First-principles data

r²SCAN0 gives YAgSeS (Cm) (remark: doubtful: it includes the strain energy of another functional's geometry) an energy of mixing from YAgS2 and YAgSe2 in the C2/m structure of 8.438 meV/atom.
HSE06 gives TiZnAl (P-6m2) an energy of formation of -0.3 eV/atom.
r²SCAN+rVV10 predicts that CoMn3B2 (Fmm2) has an energy of formation of -0.3 eV/atom.
r2SCAN gives InGa5B2Sb8 (R3m) (-3% uniaxial strain along [11-20], other dimensions held) a mean distance to the nearest neighbour of 2.501 Å, a shortest distance from Ga to its first shell of neighbours of 2.579 Å and a longest distance from Ga to its first shell of neighbours of 2.631 Å.
rVV10 predicts that BiSI (C2/m) (remark: without LO-TO splitting) has a top optical phonon of 262 cm-1. As measured, BiSI (Pnma) has a highest zone-centre phonon of 284 cm⁻¹ (film, Raman).
PET-OMat-S (machine-learned potential) gives YRu2P2 (I4/mmm) (+1.12% shear strain between [100] and [001]) an energy relative to the unstrained cell of 0.549 meV/atom and a shear stress of 0.972 GPa.
MACE-MPA-0 (machine-learned potential) gives SrLa2AlC (P4/mmm) a shear modulus (Hill average) of 30.07 GPa, a Young's modulus (Hill average) of 75.16 GPa, an elastic constant C11 of 90.88 GPa, an elastic constant C12 of 38.11 GPa, an elastic constant C13 of 25.94 GPa and an elastic constant C33 of 89.63 GPa.
PET-OMat-S (machine-learned potential) gives Ta2Si3Ge5 (R3m) a volume of 23 Å³/atom.
PET-MAD-S 1.6 (machine-learned potential) predicts that Cu2InBTeSe3 (P1) has a shear modulus (Hill average) of 29.80 GPa, a Young's modulus (Hill average) of 77.61 GPa, a highest zone-centre vibration of the computed cell of 519.8 cm⁻¹, an energy of mixing from Cu2InBSe4 and Cu2InBTe4 in the I-4 structure of 12.54 meV/atom, a Poisson's ratio (Hill average) of 0.302 and a longitudinal speed of sound in a polycrystal of 4.232 km/s.
HSE06 predicts that Sr2WCO6 (P-1) (remark: doubtful) has a hole mass (harmonic mean over directions) of 0.341 m_e.
HSE06 predicts that BaRuIn3 (Pm-3m) has a Poisson's ratio (Hill average) of 0.279, a longitudinal speed of sound in a polycrystal of 4.036 km/s, a transverse speed of sound in a polycrystal of 2.234 km/s and an elastic Debye temperature of 245.0 K.
r2SCAN predicts that SrZrO3 (C2/m) has a static permittivity of 13. Measurements on SrZrO3 (Pnma) find a static permittivity of 30 (ceramic, at 11 GHz).
PBEsol predicts that MnZrF6 (Fm-3m) (on the lattice of MnTiF6) has a calculated band gap of 1.6 eV.
PBEsol predicts that CaH2 (Fm-3m) has a calculated band gap of 0.0 eV.
PBEsol gives Mo2RuNi (Pmm2) a volume of 14 Å³/atom.
SevenNet-0 (machine-learned potential) gives TiNiGe (P-6m2) a bulk modulus of 185 GPa.
r²SCAN0 predicts that ScInZnSe3 (Cmcm) has a calculated smallest direct gap of 2.923 eV.
PBEsol gives KHg2BSe2S2 (Pmn2_1) a bulk modulus of 40 GPa.
AM05 predicts that GaAl2InPAs3 (Pm) has an energy of mixing from GaAl3PAs3 and GaIn3PAs3 in the Pmm2 structure of 5.812 meV/atom.
PBEsol gives BeZnGe2Sb3P (P1) a volume of 24 Å³/atom.
LDA predicts that AlAsO4 (Cmmm) has a volume of 9 Å³/atom. Measurements on AlAsO4 (P3121) find a volume of 13.61 Å³/atom (173 K, diffraction).
PBEsol predicts that Ba2InBiO6 (Fm-3m) has a longitudinal speed of sound in a polycrystal of 5.433 km/s, a transverse speed of sound in a polycrystal of 3.118 km/s and an elastic Debye temperature of 417.4 K.
PET-OMat-S (machine-learned potential) predicts that LuGaSe2 (R-3m) has an elastic constant C44 of 28.34 GPa, a Poisson's ratio (Hill average) of 0.235, a longitudinal speed of sound in a polycrystal of 3.408 km/s, a transverse speed of sound in a polycrystal of 2.007 km/s and an elastic Debye temperature of 223.7 K.
PBEsol+U gives Cd3Mn2SeTe4 (I-4m2) (remark: not the ground state) a mean electron mass of 0.06 m_e.
PBEsol predicts that CdAg (I4_1/amd) has a volume of 18 Å³/atom. Experimentally, CdAg (Pm-3m) has a volume of 18.46 Å³/atom (diffraction).
PBEsol gives Au3VTe4 (P-43m) a hole mass (harmonic mean over directions) of 0.268 m_e, a shear modulus (Hill average) of 14.43 GPa, a Young's modulus (Hill average) of 37.11 GPa, an elastic constant C11 of 48.68 GPa and an elastic constant C12 of 18.94 GPa.
PET-OMat-S (machine-learned potential) gives Sc3FeO (Pm-3m) a longitudinal speed of sound in a polycrystal of 6.530 km/s, a transverse speed of sound in a polycrystal of 3.865 km/s and an elastic Debye temperature of 491.7 K.
PBEsol predicts that ZnRuAs (P4/nmm) has a resistivity times mean free path, ρλ (in the basal plane) of 12.46 10⁻¹⁶ Ω m², a resistivity times mean free path, ρλ (along c) of 16.98 10⁻¹⁶ Ω m², a Poisson's ratio (Hill average) of 0.312, a longitudinal speed of sound in a polycrystal of 5.134 km/s, a transverse speed of sound in a polycrystal of 2.684 km/s and an elastic Debye temperature of 357.7 K.
LDA gives LaNiSb2 (P4/nmm) a density of states within about 0.2 eV of the Fermi level of 0.656 states/eV per atom.
evGW0@r²SCAN gives GeSi5C6 (P31m) a calculated smallest direct gap of 3.166 eV.
SCAN gives SrMg2InGe (I4mm) a density of states within about 0.2 eV of the Fermi level of 0.262 states/eV per atom.
EAM (force field) predicts that TiPd7 (Fm-3m) has a bulk modulus of 165 GPa.